Calculated properties

Crystal & Space group & Case & Theory & Remark & Result & experimental value \\
\hline
RbCaF3 & P4/mbm & (100) surface, 12.5 Å film & DFT-HSE06 & - & theoretical direct band gap 7.589 eV & bulk RbCaF3 (Pm-3m): band gap = 10.9 eV \\
Pt2Cu3 & Pm & neutral Cu-on-Pt antisite (site 1 of 4), 30-atom cell, Cu-rich & SG4 & doubtful: it includes the strain energy of another functional's geometry & E_f -0.10 eV & - \\